DFT results

C2N2H5Cl [Cmc21], sheet, 2 layers by GW (G0W0@r2SCAN) (remark: doubtful: the result may have an error that comes from the set-up or the analysis) -> calculated lowest direct bandgap 9.021 eV
sodium silver fluoride (NaAgF₂) [C2/m], (100) face, 5.4 Å thick film by HSE06 -> calculated lowest direct bandgap 4.459 eV
lutetium copper oxide (LuCuO₃) [Pnma] by HSE12s+SOC -> calculated lowest direct bandgap 2.171 eV
B2NP [R3m], (11-20) surface, 5.8 Å film by HSE06 -> calculated lowest direct bandgap 1.757 eV
lead tin sulfide (PbSn₂S₃) [P-3m1], (11-20) face, 8.2 Å thick film by HSE06 -> calculated lowest direct bandgap 1.536 eV
Al5PAsSb3 [R3m] by HSE12 -> calculated lowest direct bandgap 1.272 eV
ordered In₀.₂₅Al₀.₇₅P₀.₂₅As₀.₇₅ [P3m1] by LDA -> calculated lowest direct bandgap 0.949 eV
(110) Cu₂SnS₂Se surface [Cmc2₁], 17.3 Å thick film by N12-SX -> calculated lowest direct bandgap 0.621 eV
KTlI2 [R-3m], (11-20) surface, 4.9 Å film by r2SCAN -> calculated lowest direct bandgap 3.983 eV
Ca5Se4Te [I4/m], (001) surface, 6.0 Å film by HSE12+SOC -> calculated lowest direct bandgap 3.478 eV
(010) ordered In₀.₈Al₀.₂P₀.₄Sb₀.₆ surface [Imm2], 6.6 Å thick film by HISS+SOC -> calculated lowest direct bandgap 1.018 eV
tetragonal double perovskite strontium zinc tungstate by HSE06 -> calculated lowest direct bandgap 4.807 eV
Cs-Pd-Bi compound Cs₂PdBi₂ [Cmcm], (010) face, 22.7 Å thick film by HSE06 -> calculated lowest direct bandgap 1.244 eV
rhodium tribromide [C2/m], 2D form, 3-layer slab by r2SCAN+D3(BJ) -> calculated lowest direct bandgap 1.569 eV
YScIn2N4 [I-4m2] by HSE06 -> calculated lowest direct bandgap 2.324 eV
MgSnSi₂O₆ [R3], 2D form, layer number N = 1 by HSEsol -> calculated lowest direct bandgap 4.944 eV
YHBrI [P-3m1], 2D form, 2-layer slab by HSE06+D3 -> calculated lowest direct bandgap 4.384 eV, direction-averaged hole mass m_h (harmonic mean) 0.951 m₀
Pb₃S₂Se [P2₁/m] by GAM -> calculated lowest direct bandgap 0.659 eV
SnTeS₄ [P2/m], 2D form, layer number N = 1 by HSE06+D3 -> calculated lowest direct bandgap 1.680 eV
Mg2HgZn2Se5 [R3m] by HSE06 -> calculated lowest direct bandgap 1.474 eV
strontium cadmium arsenide (Sr₂CdAs₂) [Cmc2₁], (100) face, 4.4 Å thick film by r2SCAN+D3(BJ)-ATM -> calculated lowest direct bandgap 0.541 eV
tin germanide (SnGe₂) [Imma], (001) face, 12.0 Å thick hydrogen-passivated film by HSEsol -> calculated lowest direct bandgap 0.665 eV
(11-20) ordered In₀.₈Ga₀.₂As surface [R3m], 8.5 Å thick film by HSE06 -> calculated lowest direct bandgap 1.532 eV; vs lab value: In0.8Ga0.2As (alloy, zinc blende, F-43m): band gap 0.51 eV (film, 300 K, photoluminescence)
InAlSe2 [C2/c], (001) surface, 22.1 Å film by HSE06 -> calculated lowest direct bandgap 1.570 eV